First-principles data

DFT (PBEsol) run on In3GaAl2As6 [Pmm2] finished: ΔHf = -0.3 eV/atom
DFT-LDA run on BaZnOS [Cmcm] (remark: doubtful: it includes the strain energy of another functional's geometry) finished: ΔHf = -2.0 eV/atom
DFT (PBEsol) run on MgZn2P2 [P-3m1] finished: ΔHf = -0.4 eV/atom
PET-OMat-S (machine-learned potential) run on TiZn5Sb [P4/mmm] finished: ΔHf = -0.1 eV/atom
DFT (PBEsol) run on Y4GaSi3 [Cm] finished: ΔHf = -0.9 eV/atom
DFT (PBEsol) run on MgZn4Te3Se2 [P1] finished: ΔHf = -0.6 eV/atom
HSE06 hybrid DFT run on Cu2SnS3 [Imm2] finished: ΔHf = -0.4 eV/atom [expt.: Cu2SnS3 (Cc): formation enthalpy = -263.8 kJ/mol, or -0.4557 eV/atom (powder, measured enthalpy of 2CuS + SnS reaction)]
DFT (PBEsol) run on In2TeS5 [P1] finished: ΔHf = -0.3 eV/atom